At the HSE06 level, In2Al4N5As [Cm] shows a density of states within about 0.4 eV of the Fermi level of 0.026 states/eV per atom. According to HISS, ZnHg6Te7 [R3m] has a volume of 33.7 Å³ per atom. According to r2SCAN, ordered Ba2Sn0.5Si0.5Se4 [Pm] (at the lattice parameters of Ba4SnSiS8) has a calculated smallest direct gap of 1.814 eV. At the HSE06 level, EuAuGe [P-6m2] shows a volume of 23.3 Å³ per atom. As measured, EuAuGe (Imm2) has a volume of 22.27 Å³/atom (diffraction). At the HSEsol level, Ti6ZnSi [Pm-3] (remark: without LO-TO splitting) shows a highest zone-center phonon of 376 cm⁻¹. At the HSE06 level, AgMg2GaO4 [I-42m] (under +3.38% shear between [001] and [100]) shows a calculated band gap of 2.44 eV. At the PET-MAD-S 1.6 (machine-learned potential) level, Nb5Mo [P4/mmm] (remark: without LO-TO splitting) shows a highest zone-center phonon of 204 cm⁻¹. According to TASK, TaZr3Ga2 [Fmm2] (remark: doubtful: the average over energy may be far from the value at the Fermi level itself, and can even change the other way) has a density of states within about 0.2 eV of the Fermi level of 0.636 states/eV per atom. At the r2SCAN level, Th2N2Se [P-3m1] (uniaxial strain ∥ [1-100]: -2%) shows an energy relative to the unstrained cell of 3.769 meV/atom and a uniaxial stress, positive in tension of -2.931 GPa. At the LDA level, GaTaO4 [Cmmm] (remark: without LO-TO splitting) shows a highest zone-center phonon of 846 cm⁻¹. According to PBEsol, Mo3IrRhAl3 [P3m1] has a shear modulus (Hill average) of 83.09 GPa, a Young's modulus (Hill average) of 219.6 GPa, an elastic constant C11 of 329.0 GPa, an elastic constant C12 of 156.8 GPa, an elastic constant C13 of 126.2 GPa and an elastic constant C33 of 365.1 GPa. At the r2SCAN level, Au2HfCl2Br4 [C2/m] (remark: doubtful: two programs disagree under PBEsol) shows a mean distance to the nearest neighbour of 2.420 Å, a lattice constant a of 10.79 Å and a lattice constant c of 7.398 Å. At the r2SCAN level, ZnHfO3 [R-3] (remark: doubtful: two programs disagree under PBEsol) shows a lattice constant c of 14.04 Å. At the PBEsol level, Si2S3O [C2] shows a static dielectric constant of 7.0. At the PBEsol level, NaAu [Fm-3m] shows a volume of 25.4 Å³ per atom. According to HISS+SOC, Hf2Ti4CN5 [P3m1] has a calculated band gap of 0.00 eV. According to LC-ωPBE, ordered Ta0.5Nb0.5AsP [P-1] has a volume of 16.3 Å³ per atom. According to PBEsol, AuAgCl6 [R-3] (-1.5% equibiaxial strain in (0001), other strain components zero) has an energy relative to the unstrained cell of 1.513 meV/atom and a mean in-plane stress, positive in tension of -0.528 GPa. At the PBEsol level, MoSiB4 [P6/mmm] shows a lowest optical phonon at the zone centre (negative if imaginary) of -151.5 cm⁻¹. According to r2SCAN, SrRuIrAs2 [I-4m2] has a volume of 20.2 Å³ per atom. At the r2SCAN level, MgGa2Se4 [I-4] shows a hole mass (harmonic mean over directions) of 0.953 m_e. At the PBEsol level, CuZrGe [I4/mmm] (remark: doubtful) shows a Drude plasma energy (mean over directions) of 4.030 eV, a Drude plasma energy (in the basal plane) of 4.200 eV, a Drude plasma energy (along c) of 3.666 eV and a resistivity times mean free path, ρλ (along c) of 21.56 10⁻¹⁶ Ω m². At the rev-vdW-DF2 level, GeH3Cl [Cmc21] (at a pressure of 6 GPa) shows a volume of 12.1 Å³ per atom. At the PBEsol level, Cd4Zn2STe5 [P3m1] shows a volume of 30.5 Å³ per atom.